Calculated properties

When YInTe$_{2}$ [R-3m, #166] is calculated with DFT (r2SCAN), the shear modulus μ is 21 GPa and the Young's modulus E is 51 GPa.
We ran DFT (r2SCAN) on rhodium monoarsenide [Pnma, #62] and found that its shear modulus μ is 69 GPa and its Young's modulus E is 182 GPa.
When NaTe [P6$_{3}$/mmc, #194] (nonmagnetic calculation) is calculated with hybrid DFT (HSE06), the volumetric mass density is 3.86 g cm⁻³.
We ran r²SCAN+rVV10 on TlAgHgTe$_{2}$ [Pnma, #62] and found that its volumetric mass density is 8.60 g cm⁻³, its energy above the convex hull of competing phases is 12 meV per atom and its E$_{coh}$ is 2.46 eV per atom.
We ran DFT (PBE) on K$_{2}$Cu$_{2}$TiS$_{4}$ [P4$_{2}$/mcm, #132] and found that its net magnetic moment μ is 0.00 Bohr magnetons per atom.
When KBe$_{2}$H$_{5}$ [C2/c, #15] is calculated with hybrid DFT (HSE06), the computed bandgap is 5.84 eV.
When Ta$_{4}$V$_{5}$Al$_{3}$ [Amm2, #38] is calculated with DFT (r2SCAN), the net magnetic moment μ is 0.00 Bohr magnetons per atom.
We ran r²SCAN+U linear response on sodium cobalt oxide [Pna2$_{1}$, #33] (transition: Néel) and found that its mean-field Néel temperature T_N from linear-response theory is 731 K, its Weiss constant θ from linear-response J$_{ij}$ is -704 K, its magnon band width W$_{mag}$ (linear-response method) is 104 meV and its spin-wave velocity (linear response) is 30.8 km s⁻¹.
We ran DFT (r2SCAN) on NaPd$_{3}$SiP [Imm2, #44] and found that its volumetric mass density is 6.86 g cm⁻³, its E$_{coh}$ is 4.16 eV per atom and its D(E$_{F}$) is 0.27 per eV per atom.
When Tl2AgCuTe2 [Pmn21] is calculated with DFT (r2SCAN), the net magnetic moment μ is 0.00 Bohr magnetons per atom.
When Hf$_{2}$NbRe$_{3}$ [Amm2, #38] is calculated with DFT (r2SCAN), the net magnetic moment μ is 0.00 Bohr magnetons per atom.
When NaCaMnO4 [Fdd2] is calculated with DFT (r2SCAN), the volumetric mass density is 3.16 g cm⁻³, the energy above the convex hull of competing phases is 9 meV per atom and the E$_{coh}$ is 4.81 eV per atom.
Experiment gives CaCl2 (Pnnm) a volume of 28.09 Å³/atom (diffraction). We ran r²SCAN+rVV10 on calcium chloride [R-3m, #166] and found that its mean atomic volume is 27.4 Å3/atom.
When ThTaN$_{3}$ [R3c, #161] is calculated with hybrid DFT (HSE06), the computed bandgap is 2.86 eV.
When LiGaSeS [P2$_{1}$/c, #14] is calculated with DFT (PBE), the mean atomic volume is 22.8 Å3/atom.
When lead bismuth oxyiodide [P4/nmm, #129] is calculated with hybrid DFT (HSE06), the mean atomic volume is 25.0 Å3/atom.
We ran DFT (PBE) on the (100) face of β-mercury sulfide [F-43m, #216] (alternative termination) and found that its surface energy is 1.08 J m-2.
We ran DFT (r2SCAN) on sodium hydroxide [Pbcm, #57] and found that its B$_{0}$ is 44 GPa.
When Ru$_{2}$OsIr$_{3}$Zn$_{2}$ [P-6m2, #187] is calculated with DFT (PBE), the net magnetic moment μ is 0.00 Bohr magnetons per atom.
When Gd2Ni2Sn [Immm] is calculated with DFT (r2SCAN), the E$_{form}$ is -0.55 eV per atom.
We ran DFT (r2SCAN) on Ag$_{2}$Nb$_{4}$O$_{11}$ [C2/m, #12] and found that its volumetric mass density is 5.65 g cm⁻³, its energy above the convex hull of competing phases is 18 meV per atom and its E$_{coh}$ is 6.09 eV per atom.
When PrMn$_{2}$As$_{3}$O$_{12}$ [P1, #1] is calculated with a learned potential, on a structure that the potential relaxed and DFT didn't, the volume after relaxation with a machine-learning interatomic potential instead of DFT is 11.14 Å3/atom, the MLIP formation energy (MLIP-relaxed structure, no DFT relaxation) is -2.015 eV per atom and the energy relative to competing phases from a machine-learning potential, on a geometry optimized with the potential but not with DFT is 45 meV per atom.
Experimentally, Ca2FeGaO5 (Pnma) has a volume of 12.31 Å³/atom (diffraction). We ran DFT (r2SCAN) on Ca2FeGaO5 [Ima2] and found that its mean atomic volume is 12.3 Å3/atom.
When Hf$_{2}$TcRu [Fm-3m, #225] is calculated with DFT (r2SCAN), the mean atomic volume is 16.9 Å3/atom.
When CsZnH3 [P63/mmc] is calculated with hybrid DFT (HSE06), the computed bandgap is 2.76 eV.
We ran DFT (r2SCAN) on LaCu$_{5}$As$_{3}$ [Cmcm, #63] and found that its net magnetic moment μ is 0.00 Bohr magnetons per atom.
When TlMn$_{2}$F$_{5}$ [Imm2, #44] is calculated with a study of an altermagnet's splitting in HSE06 (with r²SCAN+U's k-mesh correction) (remark: from a coarse k-mesh), the HSE06 mean altermagnetic band splitting is 0.030 eV.
We ran DFT (r2SCAN) on LiFeTeBr [P4/nmm, #129] and found that its E$_{form}$ is -0.89 eV per atom.
We ran DFT (r2SCAN) on KGd$_{5}$S$_{6}$ [P-3m1, #164] and found that its B$_{0}$ is 71 GPa.
When CsCoVF6 [Imma] is calculated with a test of r²SCAN+U's magnetic order (no splitting calculated), the HSE06 mean altermagnetic band splitting is 0.000 eV.
When ZnCr2O2Cl4 [Cm] is calculated with r²SCAN+rVV10 (remark: the magnetic order is undecided), the largest local moment is 2.43 Bohr magnetons, the magnetisation μ$_{0M}$ is 0.41 T and the energy of the lowest non-ferromagnetic order relative to the ferromagnetic state is 0.0 meV per magnetic atom.
We ran DFT (PBE) on CrB$_{3}$ [R-3m, #166] and found that its volumetric mass density is 4.70 g cm⁻³, its E$_{coh}$ is 6.02 eV per atom and its D(E$_{F}$) is 0.38 per eV per atom.